DFT results

| formula | space group | system | method | remark | result | experiment |
|---|---|---|---|---|---|---|
| SbAlP2 | R3m | - | BLYP | doubtful | average DOS within approximately ±0.2 eV of the Fermi level 0.080 states/eV per atom | - |
| ordered Mg0.5Cd0.5S0.5Te0.5 | R3m | (11-20)-plane biaxial strain: -0.5% | DFT (PBE) | - | a-axis lattice constant 4.337 Å; c-axis lattice parameter 21.46 Å; density 4.204 g/cm3; nearest-neighbor distance averaged over all atoms 2.620 Å; smallest first-neighbour distance of tellurium 2.781 Å; maximum first-shell bond length around tellurium 2.815 Å | - |
| PdNiSi2 | P21/m | -0.75% biaxial strain in the (001) plane | PW91 | - | computed bandgap energy 0.00 eV | - |
| Pb4AsTe2Br | P1 | Cm-ordered | PET-OMAD-S (machine-learned potential) | - | relative energy vs. C2/m ordering -0.343 meV per atom | - |
| ordered Al2Ge0.5Si0.5S5 | Pmn2_1 | (001)-plane biaxial strain: +1.6% | DFT (PBE) | - | a-axis lattice constant 7.294 Å; b 10.13 Å; c-axis lattice parameter 9.690 Å; density 2.455 g/cm3; nearest-neighbor distance averaged over all atoms 2.235 Å; smallest first-neighbour distance of aluminum 2.248 Å | - |
| ordered Si0.5Sn0.5O2 | Cmmm | - | DFT (PBE) | - | static dielectric constant ε0 14.0 | - |
| ZnSe | F-43m | on the lattice of ZnS | DFT (PBEsol) | - | nearest-neighbor distance averaged over all atoms 2.321 Å; average Se-site bond length (4 nearest neighbors) 2.321 Å | - |
| SnSTe | R3m | - | r²SCAN+D3(BJ) | - | density 5.775 g/cm3; nearest-neighbor distance averaged over all atoms 2.805 Å; a-axis lattice constant 3.591 Å; c-axis lattice parameter 21.50 Å; average Sn-site bond length (3 nearest neighbors) 2.582 Å | - |
| CoAgAl | P3m1 | - | DFT-LDA | - | magnetic moment 0.31 μB per atom | - |
| Ce2TeI2 | - | sheet | DFT-LDA | - | nearest-neighbor distance averaged over all atoms 3.095 Å; z_max − z_min of the atomic positions 7.498 Å; a-axis lattice constant 4.290 Å; average Ce-site bond length (6 nearest neighbors) 3.108 Å | - |
| rock-salt LiCl | - | (110)-plane biaxial strain: +2.4% | DFT (PBEsol) | without LO-TO splitting | highest-frequency Γ mode without LO–TO splitting 199 cm⁻¹ | LiCl (Fm-3m): highest zone-centre phonon = 201 cm⁻¹ (film, far-infrared transmission) |
| VC | Fm-3m | on the lattice of TaC | PET-OMat-S (machine-learned potential) | - | longitudinal sound speed in the polycrystalline material 7.026 km s⁻¹; aggregate shear-wave velocity VS 4.285 km s⁻¹; Debye temperature ΘD from the average sound velocity 629.4 K | - |
| MgCdSe2 | R3m | +1% biaxial strain in the (10-10) plane | DFT (PBEsol) | - | V/N 27.4 Å³ per atom | - |
| BC8 Ge | - | - | r2SCAN meta-GGA | - | V/N 21.2 Å³ per atom | Ge (Fd-3m): volume = 22.64 Å³/atom (298 K, diffraction) |
| Zn5S3Se2 | R3m | - | r²SCAN+D3(BJ)-ATM | - | average electron effective mass 0.17 mₑ | - |
| Ge2SiN4 | Imma | -1% biaxial strain in the (001) plane | DFT (PBE) | - | hole effective mass (harmonic mean over directions) 0.962 mₑ; total energy per atom referenced to zero strain 2.703 meV per atom; mean in-plane stress (negative in compression) -4.388 GPa | - |
| Bi3SbTe6 | - | isolated sheet, uniaxial strain of +2% parallel to the shortest primitive vector | SCAN | - | conduction band minimum below the vacuum level 4.66 eV | - |
| WHfTe4 | P3m1 | - | rev-vdW-DF2 | - | V/N 27.8 Å³ per atom | - |
| Ni4Si3Ge | Pm | - | DFT (PBEsol) | - | smallest first-neighbour distance of germanium 2.324 Å; maximum first-shell bond length around germanium 2.720 Å | - |
| MnPtNi6 | P4/mmm | - | DFT (PBEsol) | - | density 11.12 g/cm3; nearest-neighbor distance averaged over all atoms 2.485 Å; a-axis lattice constant 3.554 Å; c-axis lattice parameter 7.119 Å; average Mn-site bond length (12 nearest neighbors) 2.489 Å | - |
| CoIr | P-3m1 | - | DFT (PBEsol) | - | V/N 12.5 Å³ per atom | - |
| Pb3ZrTi2O9 | Pmm2 | - | DFT (PBEsol) | - | formation energy from the elements -2.44 eV atom⁻¹ | - |
| FePtNi2 | R-3m | - | DFT (PBEsol) | - | V/N 12.1 Å³ per atom | - |
| ordered Mg0.25Zn0.75O | R3m | under uniaxial strain of +1% in the [1-100] direction | PET-OMat-S (machine-learned potential) | - | V/N 12.4 Å³ per atom | - |
| TbNi12ZnIn2 | Pmm2 | - | DFT (PBE) | - | a-axis lattice constant 4.122 Å; b 10.70 Å; c-axis lattice parameter 4.779 Å | - |
| ScGe2SbTe5 | P3m1 | under biaxial strain of -3% in the (0001) plane, other dimensions fixed | DFT-LDA | - | computed bandgap energy 0.00 eV | - |
| ScSb2S4I | P4/mmm | - | DFT (PBEsol) | - | V/N 30.7 Å³ per atom | - |
| GaVO4 | I-4m2 | - | PET-OMAD-S (machine-learned potential) | - | frequency of the lowest Γ-point optical mode (negative values denote imaginary frequencies) -311.1 cm⁻¹ | - |
| RbNi4Sn6 | Fddd | - | DFT (PBE) | - | largest on-site spin moment 0.000 μ_B | - |
| ordered MoSe0.5Te1.5 | P-6m2 | (0001)-plane biaxial strain: -0.5% | DFT (PBE) | - | computed bandgap energy 0.37 eV | - |
| CaCO3 | Pnma | cell parameters taken from PbCO3 | DFT (PBEsol) | - | frequency of the lowest Γ-point optical mode (negative values denote imaginary frequencies) -118.3 cm⁻¹; average high-frequency dielectric constant 2.733; directionally averaged long-wavelength refractive index 1.653 | unstrained CaCO3 (aragonite, Pnma): refractive index = 1.63 (at 589 nm, average over directions); unstrained CaCO3 (calcite, R-3c): electronic permittivity = 2.182 (along c, extrapolated from visible refractive index, refractive index dispersion) |
| Zn2SnGeO6 | R3 | - | rigid-ion Morse (force field) | - | V/N 10.2 Å³ per atom | - |